First-principles data

| compound | symmetry | system | functional | volume [Å³/atom] | lab value |
|---|---|---|---|---|---|
| HfZrCrN3 | P3m1, #156 | +0.75% uniaxial strain along [1-100] | PET-OMat-S (machine-learned potential) | 10.8 | - |
| Ti3Co2Ni2Si5 | Pmm2, #25 | +3% biaxial strain in the (001) plane | MACE-MPA-0 (machine-learned potential) | 14.5 | - |
| Ba2YGaS5 | Cmc21, #36 | -1.5% biaxial strain in the (010) plane | DFT-PBEsol | 25.1 | - |
| orthorhombic nickel germanide | - | -1% biaxial strain in the (010) plane | DFT-PBE | 13.6 | unstrained NiGe (Pnma): volume = 13.40 Å³/atom (diffraction) |